{"formula": "BaCaCs2H6", "sg": "Fm-3m, no. 225", "xc": "an estimate of Ce³⁺'s light (PBEsol ΔSCF and a learned potential's force constants, scaled to measurement)", "estimated Eem (Ce³⁺, 5d→4f) [eV]": 1.55}
{"formula": "Ba3Ca2Ge3", "sg": "Cmcm, no. 63", "xc": "r2SCAN", "calculated bandgap [eV]": 0.00}
{"formula": "(111) Cs2Te3Ti surface", "sg": "Cmcm, no. 63", "xc": "r2SCAN+rVV10", "surface energy γ [J m⁻²]": 0.24}
{"formula": "CrO6W", "sg": "C2/m, no. 12", "xc": "HSE06", "calculated bandgap [eV]": 2.17}
{"formula": "AsPt2Te3", "sg": "C2/m, no. 12", "xc": "r2SCAN", "bulk modulus B [GPa]": 46}
{"formula": "Ba2Hf3Nb4O15Sr2", "sg": "P4/mbm, no. 127", "xc": "r2SCAN", "magnetic moment [Bohr magnetons per atom]": 0.00}
{"formula": "B2Mo2W", "sg": "P4/mbm, no. 127", "xc": "r2SCAN", "calculated bandgap [eV]": 0.00}
{"formula": "CsBa24O24", "sg": "Cmmm", "xc": "r2SCAN+rVV10", "mean atomic volume [Å^3/atom]": 26.2}
{"formula": "Ba3CaO4", "sg": "R-3m, no. 166", "xc": "HSE06", "calculated direct band gap [eV]": 3.60, "calculated band gap in the presence of spin-orbit coupling [eV]": 3.49, "mass per unit volume [g/cc]": 5.58, "energy above the convex hull of competing phases [meV per atom]": 73}
{"formula": "(10-11) B4Be2La3 surface", "sg": "P-3m1, no. 164", "xc": "r2SCAN+rVV10", "surface energy γ [J m⁻²]": 0.56}
{"formula": "As13Ho14Si3", "sg": "P-6m2, no. 187", "xc": "r2SCAN", "mass per unit volume [g/cc]": 7.96, "energy above the convex hull of competing phases [meV per atom]": 26, "electronic density of states at the Fermi level N(EF) [per eV per atom]": 0.11}
{"formula": "Co3Ga2Y", "sg": "Cmmm, no. 65", "xc": "r2SCAN", "modulus of rigidity (G) [GPa]": 69, "tensile modulus [GPa]": 174}
{"formula": "(230) Ga2N4SnZn surface", "sg": "Pmn2_1, no. 31", "xc": "r2SCAN+rVV10", "surface energy γ [J m⁻²]": 1.93}
{"formula": "Bi2Ge2O7", "sg": "I-42d, no. 122", "xc": "r2SCAN", "enthalpy of formation [eV atom⁻¹]": -1.54}
{"formula": "As2Co2SeTe", "sg": "P2_1, no. 4", "xc": "r2SCAN+rVV10", "magnetic moment [Bohr magnetons per atom]": 0.00}
{"formula": "AsCa2LaMg2O12Si2", "sg": "I4_1/acd, no. 142", "xc": "r2SCAN", "enthalpy of formation [eV atom⁻¹]": -3.00}
{"formula": "MgSb2S4", "sg": "C2/m", "case": "Sn on Sb's site", "xc": "derived from HSE06, and from the study of a defect (r2SCAN+rVV10, against HSE06's band edges, with one trapped carrier's self-interaction removed)", "energy distance of the dopant acceptor level from the valence or conduction band edge, whichever is closer [eV]": 0.79}
{"formula": "B2Cd3O6", "sg": "Pnnm, no. 58", "case": "neutral vacant Cd site (Va_{Cd}), Cd-rich", "xc": "r2SCAN", "E_f [eV]": 4.69}
{"formula": "Co7Ge6Sc4", "sg": "Im-3m, no. 229", "xc": "r2SCAN", "bulk modulus B [GPa]": 143}
{"formula": "(112) FeGa5Sc surface", "sg": "P4/mmm, no. 123", "xc": "r2SCAN", "work function φ [eV]": 4.40}
{"formula": "(11-20) AlGe3O14ThY3 surface", "sg": "R-3m, no. 166", "xc": "r2SCAN", "ionization energy [eV]": 5.80}
{"formula": "Cu2Au13", "sg": "P-1", "xc": "r2SCAN", "magnetic moment [Bohr magnetons per atom]": 0.00}
{"formula": "Yb2ScTaO6", "sg": "R3", "xc": "r2SCAN", "magnetic moment [Bohr magnetons per atom]": 0.00}
{"formula": "Bi18GdSb5Se36", "sg": "Pm, no. 6", "xc": "HSE06", "calculated bandgap [eV]": 1.31}